{"compound": "Cs2OsO2Cl4", "space_group": "I4/mmm", "method": "HSE06", "theoretical band gap [eV]": 3.4}
{"compound": "CeTi2O6 (10-11)", "space_group": "P-31m", "system": "d_slab = 13.0 Å", "measured": "bulk CeTi2O6 (C2/m): band gap = 2.7 eV", "method": "HSE06", "theoretical band gap [eV]": 3.5}
{"compound": "Ti2FeRuAl4", "space_group": "P-4m2", "method": "LDA", "theoretical band gap [eV]": 0.3}
{"compound": "ErTiGe", "system": "slab model of the (001) surface, with a thickness of about 8 Å", "method": "LDA+U", "theoretical band gap [eV]": 0.0}
{"compound": "Ga2BP3 (11-20)", "space_group": "P3m1", "system": "d_slab = 7.3 Å", "method": "HISS", "theoretical band gap [eV]": 1.9}
{"compound": "BaNiGa2", "space_group": "Cmcm", "method": "HSE06", "theoretical band gap [eV]": 0.0}
{"compound": "uranium difluoride dioxide", "space_group": "R-3m", "method": "LDA+SOC", "theoretical band gap [eV]": 1.8}
{"compound": "Mn5FeCo6 (010)", "space_group": "Cmmm", "system": "d_slab = 6.0 Å", "method": "PBEsol", "theoretical band gap [eV]": 0.0}
{"compound": "YSc2N3 (100)", "space_group": "P4/nmm", "system": "d_slab = 9.8 Å", "method": "PBEsol", "theoretical band gap [eV]": 0.4}
{"compound": "Y3Pd (100)", "space_group": "Pnma", "system": "d_slab = 10.4 Å", "measured": "bulk Y3Pd (Pnma): band gap = 0 eV (metallic, no gap)", "method": "LDA", "theoretical band gap [eV]": 0.0}
{"compound": "Li2CaBr4 (110)", "space_group": "C2/m", "system": "d_slab = 8.1 Å", "method": "PBEsol", "theoretical band gap [eV]": 4.5}
{"compound": "LaCrAs2", "space_group": "R-3m", "method": "HSEsol", "theoretical band gap [eV]": 0.0}